Formula	Space group	Theory	Remark	Result	measured
C14 LaOs2	-	vdW-DF2	-	unit-cell parameter a 5.516 angstrom; unit-cell parameter c 9.610 angstrom	a = 5.419, c = 9.083 Å (MgZn2 type (C14))
hexagonal Hg3AsS4Cl	#186	r2SCAN-L	-	unit-cell parameter a 7.553 angstrom; unit-cell parameter c 9.223 angstrom	a = 7.451, c = 9.003 Å (hexagonal)
hexagonal Cr2GaC (chromium gallium carbide)	#194	HSE06+D3	-	unit-cell parameter a 2.935 angstrom; unit-cell parameter c 12.536 angstrom	a = 2.88, c = 12.61 Å (MAX phase)
D019 Sc3In	-	vdW-DF3-opt2	-	unit-cell parameter a 6.346 angstrom; unit-cell parameter c 5.165 angstrom	a = 6.421 Å (Ni3Sn type)
PrH2	Fm-3m	PBE	-	unit-cell parameter a 5.556 angstrom	a = 5.517 Å (fcc)
cubic spinel cadmium dichromium tetraoxide	-	LDA	-	unit-cell parameter a 8.455 angstrom	a = 8.567 Å (spinel)
tetragonal FeGa3 (iron trigallide)	#136	HSEsol	-	unit-cell parameter a 6.130 angstrom; unit-cell parameter c 6.394 angstrom	a = 6.266, c = 6.559 Å (Guinier X-ray powder diffraction)
inyoite (CaB3O3(OH)5·4H2O)	-	rVV10	-	unit-cell parameter a 8.384 angstrom; b-axis lattice constant 11.423 angstrom; unit-cell parameter c 10.932 angstrom; interaxial angle β 113.27 degrees	-
zirconium nickel stannide half-Heusler	-	LDA	-	unit-cell parameter a 6.015 angstrom	a = 6.113 Å (diffraction)
frohbergite (iron ditelluride)	-	optB88-vdW	-	unit-cell parameter a 5.290 angstrom; b-axis lattice constant 6.286 angstrom; unit-cell parameter c 3.897 angstrom	a = 5.26 Å (ε, oP6, on the paper's own axes)
orthorhombic Cd4P2I3	#61	r2SCAN+D4	-	unit-cell parameter a 12.648 angstrom; b-axis lattice constant 12.960 angstrom; unit-cell parameter c 12.737 angstrom	a = 12.654, b = 12.89, c = 12.725 Å (diffraction, on the paper's own axes)
rhombohedral CsGeI3 (caesium germanium iodide)	#160	revPBE	it relaxed far from the starting structure	unit-cell parameter a 8.767 angstrom; unit-cell parameter c 12.941 angstrom	a = 8.358, c = 10.61 Å (293 K, diffraction)
orthorhombic PrPt	#62	OFR2	-	unit-cell parameter a 7.357 angstrom; b-axis lattice constant 4.564 angstrom; unit-cell parameter c 5.695 angstrom	-
rutile MgF2	P42/mnm	HSE06+D3	-	unit-cell parameter a 4.601 angstrom; unit-cell parameter c 3.035 angstrom	a = 4.621 Å (tetragonal)
B1 barium monoxide	-	BEEF-vdW	-	unit-cell parameter a 5.603 angstrom	a = 5.52 Å (powder, X-ray diffraction)
monoclinic H3PO4 (orthophosphoric acid)	#14	r2SCAN+D4	-	unit-cell parameter a 5.673 angstrom; b-axis lattice constant 4.761 angstrom; unit-cell parameter c 11.424 angstrom; interaxial angle β 94.95 degrees	-
tetragonal CeRu2Si2	#139	r2SCAN+D4	-	unit-cell parameter a 4.190 angstrom; unit-cell parameter c 9.675 angstrom	a = 4.197, c = 9.797 Å (body-centred tetragonal ThCr2Si2 type, diffraction)
CeB4	P4/mbm	PBE+D3	-	unit-cell parameter a 7.116 angstrom; unit-cell parameter c 4.042 angstrom	a = 7.208, c = 4.091 Å
cubic boron monophosphide	-	RPBE	-	unit-cell parameter a 4.575 angstrom	a = 4.55 Å (zinc blende)
cubic BZO	#221	revPBE	-	unit-cell parameter a 4.252 angstrom	a = 4.192 Å (cubic perovskite)
orthorhombic Mn3B4	#71	PBE0	-	unit-cell parameter a 2.995 angstrom; b-axis lattice constant 3.186 angstrom; unit-cell parameter c 12.888 angstrom	a = 2.96, b = 3.032, c = 12.86 Å (diffraction, on the paper's own axes)
CoPS3	C2/m	r2SCAN+D4	-	unit-cell parameter a 5.871 angstrom; b-axis lattice constant 10.209 angstrom; unit-cell parameter c 6.641 angstrom; interaxial angle β 107.40 degrees	a = 5.901 Å (on the paper's own axes)
fluorite calcium difluoride	-	LDA	-	unit-cell parameter a 5.326 angstrom	a = 5.45 Å
cubic yttrium(III) oxide	#206	HSE06	-	unit-cell parameter a 10.588 angstrom	a = 10.6 Å (bixbyite, phase in directionally solidified NiO-Y2O3 eutectic, X-ray diffraction)
monoclinic Rb4Ge(P2S6)2	#15	HSEsol	-	unit-cell parameter a 12.358 angstrom; b-axis lattice constant 8.127 angstrom; unit-cell parameter c 23.597 angstrom; interaxial angle β 100.92 degrees	-
chalcopyrite AgFeSe2	-	LAK	-	unit-cell parameter a 6.071 angstrom; unit-cell parameter c 11.193 angstrom	-
tarapacaite (potassium chromate(VI))	-	MS2	-	unit-cell parameter a 7.647 angstrom; b-axis lattice constant 5.881 angstrom; unit-cell parameter c 10.387 angstrom	a = 7.663, b = 5.922, c = 10.388 Å (diffraction, on the paper's own axes)
Pb3Bi(PO4)3	Cc	LDA	-	unit-cell parameter a 10.255 angstrom; b-axis lattice constant 14.479 angstrom; unit-cell parameter c 8.872 angstrom; interaxial angle β 125.25 degrees	-
TlGaTe2	I4/mcm	vdW-DF2	-	unit-cell parameter a 8.974 angstrom; unit-cell parameter c 7.221 angstrom	a = 8.429, c = 6.865 Å (diffraction)
beta-GaS	P63/mmc	r2SCANh	-	unit-cell parameter a 3.589 angstrom; unit-cell parameter c 16.121 angstrom	a = 3.59, c = 15.49 Å (hexagonal, layered)
orthorhombic palladium diselenide	-	HSEsol	-	unit-cell parameter a 5.680 angstrom; b-axis lattice constant 5.817 angstrom; unit-cell parameter c 8.078 angstrom	a = 5.741, b = 5.866, c = 7.691 Å (powder, on the paper's own axes)
polydymite (trinickel tetrasulfide)	-	r2SCANh	-	unit-cell parameter a 9.550 angstrom	a = 9.489 Å (spinel)